Computed values

Crystal & Space group & System & Theory & Remark & Result & measured \\
\hline
Ca2O6SnTi & #25 & at 16 GPa & DFT-PBEsol & - & computed bandgap 2.61 eV & - \\
Ag2BCuN2 & #139 & - & rSCAN & doubtful: it includes the strain energy of another functional's geometry & E_f 0.61 eV per atom & - \\
HfSiC2 & R3m & - & PET-OMat-S+D3(BJ) (machine-learned potential) & - & G_H 46.11 GPa; Young's modulus (Voigt–Reuss–Hill average) 126.7 GPa; c11 283.6 GPa; c12 93.62 GPa; c13 99.81 GPa; c33 362.4 GPa & - \\
cubic strontium titanium trioxide & #221 & -1.6% uniaxial strain along [111] & DFT-PBEsol & - & mean atomic volume 11.7 A^3/atom & unstrained SrTiO3 (Pm-3m): volume 11.85 Å³/atom (diffraction) \\
Ga9Lu2Sc & #164 & - & PET-MAD-S 1.6 (machine-learned potential) & - & compression modulus 73 GPa & - \\
ordered WS0.5Se1.5 & - & ultrathin sheet, +0.8% uniaxial strain in its plane, at right angles to a shortest lattice vector & DFT-PBEsol & - & hole effective mass m_h* harmonically averaged over directions 0.438 m0; strain energy per atom 0.694 meV atom⁻¹; 2D uniaxial stress σ (positive in tension) 1.019 N/m & - \\
ordered In0.5Ga0.5Sb & #156 & -2% uniaxial strain along [1-100] & PET-MAD-S 1.6+D3(BJ) (machine-learned potential) & - & mean atomic volume 31.1 A^3/atom & - \\
BGaP2 & #156 & - & DFT-PBE & - & c13 35.20 GPa; c33 291.5 GPa; c44 65.51 GPa; ν_H 0.195; empirically estimated Vickers hardness 11.89 GPa; longitudinal sound speed in the polycrystalline material 7.506 km/s & - \\
CGe7Si8 & #5 & -0.75% biaxial strain in the (001) plane & GFN1-xTB (tight binding) & doubtful: the gap is so narrow that the bands may be inverted & electron effective mass m* 0.21 m0 & - \\
Mn2NiS2Se & #156 & +2% biaxial strain in the (11-20) plane & DFT-PBEsol & - & net spin moment 1.25 Bohr magnetons per atom & - \\
C7Si & #215 & - & GW (G₀W₀@PBE) & - & computed E_g^dir 3.997 eV & - \\
ordered Mg2Ge0.5Si0.5O4 & #12 & - & MACE-MPA-0 (machine-learned potential) & - & compression modulus 146 GPa & - \\
L10 NiPd & - & +1.2% shear strain between [100] and [001] & DFT-PBE & - & mean NN distance 2.620 Å; shortest Pd–neighbor distance in the first coordination shell 2.620 Å; distance from palladium to the furthest atom in its first coordination sphere 2.708 Å & - \\
ZnRuP2 & R3m & - & DFT-PBEsol & - & N(E) within ~0.2 eV of E_F 0.705 states/eV per atom; average v_F 3.866 10⁵ m/s & - \\
Ba2HfO6Pb & #123 & +2% biaxial strain in the (001) plane & DFT-PBE & - & strain energy per atom 10.30 meV atom⁻¹; direction-averaged in-plane stress σ_ip (positive for tension) 5.081 GPa & - \\
ordered Ga0.5Al0.5As & #216 & - & DFT (LDA) & doubtful: it includes the strain energy of another functional's geometry & energy difference ΔE with respect to the R3m ordered configuration 0.021 meV atom⁻¹ & - \\
InN5Sc2Y2 & #160 & -4.5% biaxial strain in the (11-20) plane & DFT-PBE & - & hole effective mass m_h* harmonically averaged over directions 0.738 m0; strain energy per atom 67.55 meV atom⁻¹; direction-averaged in-plane stress σ_ip (positive for tension) -19.30 GPa & - \\
S4SnTi & - & ultrathin sheet, -1.5% biaxial strain in its plane & MACE-MPA-0 (machine-learned potential) & - & strain energy per atom 4.375 meV atom⁻¹; mean in-plane 2D stress (positive = tensile) -1.294 N/m & - \\
Al2LaLuO6 & #123 & at 2 GPa & DFT-PBE & - & computed bandgap 3.28 eV & - \\
ordered Ge1.5Si1.5N4 & #6 & -0.5% uniaxial strain along [001] & PBEsol+D3(BJ) & - & hole effective mass m_h* harmonically averaged over directions 1.162 m0 & - \\
TaO2F & P4/mmm & - & HSE06@PBE & - & computed E_g^dir 4.340 eV & TaO2F (Pm-3m): optical gap 4.1 eV (powder, diffuse reflectance) \\
AsNbO4 & #33 & +2.4% uniaxial strain along [001], other dimensions held & DFT-PBEsol & doubtful & electron effective mass m* 2.60 m0 & - \\
alpha-cobalt metal & #194 & +1.6% biaxial strain in the (0001) plane, other dimensions held & DFT-PBEsol & - & N(E) within ~0.2 eV of E_F 0.844 states/eV per atom; near-E_F spin polarization -64.01 %; highest spin magnetic moment among all atomic sites 1.693 μ_B; direction-averaged in-plane stress σ_ip (positive for tension) 8.553 GPa & unstrained Co (P63/mmc): ordered moment 1.71 μB (powder, for Co) \\
SrMgS2 & R-3m & - & PET-MAD-S 1.6 (machine-learned potential) & - & G_H 37.73 GPa; Young's modulus (Voigt–Reuss–Hill average) 94.28 GPa; c11 107.0 GPa; c12 41.49 GPa; c13 37.74 GPa; c33 116.4 GPa & - \\